Calculated properties

La2Sc2O4SeS (space group Amm2) / DFT-PBEsol / V/N 17 Å³ per atom
Cs2PtTe2 (space group C2/m, no. 12) / DFT-PBEsol / V/N 37 Å³ per atom
Sr4RhAu (space group P4/mmm) / DFT-r2SCAN / V/N 34 Å³ per atom
ordered Ga0.75Al0.25Sb0.25As0.75 (space group Amm2, no. 38) / DFT-r2SCAN / V/N 24 Å³ per atom
TaCuGe (space group Pnma, no. 62) / PET-OMAD-S (machine-learned potential) / V/N 14 Å³ per atom
D019 Ni3Sn / DFT-r2SCAN / V/N 13 Å³ per atom; vs lab value: volume 12.89 Å³/atom (diffraction)
AlB2-type HfB2 (space group P6/mmm) / DFT-PBEsol / V/N 10 Å³ per atom; vs lab value: volume 9.90 Å³/atom (diffraction)
PdNi2 (space group P-3m1) / EAM (force field) / V/N 12 Å³ per atom